Simulation summary

| Formula | Symmetry | Case | Method | Result | lab value |
|---|---|---|---|---|---|
| ordered Ba$_{0.2}$Ca$_{0.8}$Se | R$\bar{3}$m, no. 166 | temperature: 300, bands: hse06, carriers: holes, doping: 19 | derived from HSE06 and from r²SCAN's bands fitted to HSE06's (with spin-orbit coupling) | calculated band gap with SOC 2.53 eV | - |
| Li$_{6}$Mg$_{3}$CrGe$_{2}$O$_{12}$ | P1, no. 1 | - | r²SCAN+U | calculated band gap with SOC 2.49 eV | - |
| SrZn2Sb2 | Pnma | temperature: 300, carriers: electrons, doping: 19 | DFT-r2SCAN | calculated band gap with SOC 0.26 eV | SrZn2Sb2 (P-3m1): band gap 0.27 eV (polycrystal, thermal gap from the Seebeck maximum) |
| Ba4SrSn5O15 | P4/mmm | - | DFT-HSE06 | calculated band gap with SOC 2.69 eV | - |
| Pb5MnTi4O15 | P4 | - | DFT-HSE06 | calculated band gap with SOC 1.30 eV | - |
| B-vanadium pentoxide | C2/c, no. 15 | temperature: 900, carriers: electrons, doping: 19 | r²SCAN's bands with HSE06's correction to the gap (with spin-orbit coupling) | calculated band gap with SOC 2.64 eV | V2O5 (orthorhombic layered (Pmmn)): optical gap 2.38 eV (optical reflectance) |
| zinc-blende beryllium telluride | - | - | derived from HSE06 and from r²SCAN's bands fitted to HSE06's (with spin-orbit coupling) | calculated band gap with SOC 2.39 eV | band gap 2.8 eV (indirect) |
| Ba$_{6}$PtTi$_{2}$O$_{11}$ | Immm, no. 71 | - | DFT-HSE06 | calculated band gap with SOC 2.85 eV | - |
| Li$_{5}$Sc$_{4}$NbRh$_{4}$CdSn$_{5}$ | I$\bar{4}$, no. 82 | - | r²SCANh | calculated band gap with SOC 1.32 eV; theoretical density 7.02 g cm⁻³; formation energy with respect to competing phases -15 meV atom⁻¹ | - |
| InGa$_{4}$AlN$_{6}$ | Pmm2, no. 25 | temperature: 300, bands: hse06, carriers: holes, doping: 19 | derived from HSE06 and from r²SCAN's bands fitted to HSE06's (with spin-orbit coupling) | calculated band gap with SOC 2.42 eV | - |
| AgScSe$_{2}$ | P$\bar{3}$m1, no. 164 | temperature: 300, carriers: holes, doping: 19 | DFT-r2SCAN | calculated band gap with SOC 0.86 eV | - |
| Ac$_{2}$MgO$_{4}$ | I4/mmm, no. 139 | - | DFT-HSE06 | calculated band gap with SOC 3.86 eV | - |
| Cs2I4O11 | P1 | - | DFT-HSE06 | calculated band gap with SOC 4.30 eV; formation energy with respect to competing phases 9 meV atom⁻¹ | - |
| KSrBiTeO$_{6}$ | P$\bar{1}$, no. 2 | temperature: 300, bands: hse06, carriers: holes, doping: 19 | derived from HSE06 and from r²SCAN's bands fitted to HSE06's (with spin-orbit coupling) | calculated band gap with SOC 2.14 eV | - |
| Ag$_{3}$Ir$_{5}$S$_{9}$ | P$\bar{3}$1m, no. 162 | - | DFT-HSE06 | calculated band gap with SOC 1.80 eV; theoretical density 8.13 g cm⁻³; formation energy with respect to competing phases 49 meV atom⁻¹ | - |
| Ca6Sn2NF | Fm-3m | temperature: 600, carriers: holes, doping: 19 | DFT-r2SCAN | calculated band gap with SOC 0.27 eV | - |
| Cs8NaYZr3As8 | P222 | - | DFT-HSE06 | calculated band gap with SOC 1.21 eV | - |
| NaAgSb$_{2}$ | Pna2$_{1}$, no. 33 | temperature: 900, carriers: electrons, doping: 19 | r²SCAN's bands with HSE06's correction to the gap (with spin-orbit coupling) | calculated band gap with SOC 0.85 eV | - |
| Cs$_{16}$HgZn$_{4}$P$_{8}$ | R$\bar{3}$m, no. 166 | - | DFT-HSE06 | calculated band gap with SOC 1.56 eV; theoretical density 3.81 g cm⁻³; formation energy with respect to competing phases 14 meV atom⁻¹ | - |
| Na$_{2}$BiTi$_{2}$TaO$_{3}$F$_{12}$ | Cc, no. 9 | - | HSEsol | calculated band gap with SOC 5.11 eV; theoretical density 4.45 g cm⁻³; formation energy with respect to competing phases 28 meV atom⁻¹ | - |
| BaSr$_{7}$Ga$_{4}$Nb$_{4}$O$_{24}$ | P$\bar{4}$3m, no. 215 | - | PBE0 | calculated band gap with SOC 5.67 eV; theoretical density 6.02 g cm⁻³; formation energy with respect to competing phases 5 meV atom⁻¹ | - |
| Zn2GeSiN4 | I-4 | temperature: 300, carriers: electrons, doping: 19 | r²SCAN's bands with HSE06's correction to the gap (with spin-orbit coupling) | calculated band gap with SOC 3.98 eV | - |
| Cd17Ge2Te17 | Pmm2 | gap: HSE06, wavelength: 589, thickness: 500 | HSE06 (with r²SCAN's spin-orbit coupling added) | calculated band gap with SOC 0.81 eV; calculated band gap indirectness with SOC (E$_{dir}$ − E$_{g}$) 0.00 eV | - |
| YRhTe | F-43m | temperature: 600, carriers: holes, doping: 19 | r²SCAN's bands with HSE06's correction to the gap (with spin-orbit coupling) | calculated band gap with SOC 0.89 eV | - |
| Sr$_{2}$CaHgB$_{4}$O$_{10}$ | P$\bar{1}$, no. 2 | - | DFT-HSE06 | calculated band gap with SOC 4.00 eV | - |
| ordered SnTe$_{0.5}$Se$_{0.5}$ | P2$_{1}$/m, no. 11 | temperature: 900, carriers: electrons, doping: 19 | r²SCAN's bands with HSE06's correction to the gap (with spin-orbit coupling) | calculated band gap with SOC 0.91 eV | - |
| BeGeN$_{2}$ | P4$_{1}$2$_{1}$2, no. 92 | - | derived from HSE06 and from r²SCAN's bands fitted to HSE06's (with spin-orbit coupling) | calculated band gap with SOC 4.93 eV | BeGeN2 (Pmc21): band gap 4.9 eV (powder, diffuse reflectance) |
| Ba$_{2}$ZnSe$_{3}$ | Pnma, no. 62 | temperature: 300, bands: hse06, carriers: holes, doping: 19 | derived from HSE06 and from r²SCAN's bands fitted to HSE06's (with spin-orbit coupling) | calculated band gap with SOC 2.48 eV | - |
| CaGe$_{5}$(P$_{2}$Se$_{6}$)$_{3}$ | P1, no. 1 | - | DFT-HSE06 | calculated band gap with SOC 2.25 eV | - |
| Li$_{8}$TaNb$_{7}$O$_{24}$ | R3, no. 146 | - | DFT-HSE06 | calculated band gap with SOC 5.10 eV; theoretical density 5.01 g cm⁻³; formation energy with respect to competing phases 1 meV atom⁻¹ | - |
| Li$_{3}$MgZrNb$_{3}$W$_{4}$O$_{24}$ | Pmm2, no. 25 | - | DFT-HSE06 | calculated band gap with SOC 3.67 eV | - |
| TlAlO$_{3}$ | P6$_{3}$/mmc, no. 194 | temperature: 300, bands: hse06, carriers: electrons, doping: 19 | derived from HSE06 and from r²SCAN's bands fitted to HSE06's (with spin-orbit coupling) | calculated band gap with SOC 2.31 eV | - |